Simulation summary

ScY2AlO6 (space group P-6m2)
functional: GGA-PBE
volume per atom: 12.9 Å³/atom

tetragonal yttrium niobate (space group P-4m2, No. 115)
functional: r²SCAN
volume per atom: 11.5 Å³/atom
measured: YNbO4 (C2/c): volume = 12.22 Å³/atom (diffraction)

orthorhombic Co4Pd (space group Cmcm, No. 63), uniaxial strain ∥ [100]: +1.5%
functional: SevenNet-l3i5 (machine-learned potential)
volume per atom: 12.1 Å³/atom

Cs (space group Im-3m)
functional: r²SCAN
volume per atom: 122.0 Å³/atom
measured: volume = 110.45 Å³/atom (5 K, diffraction)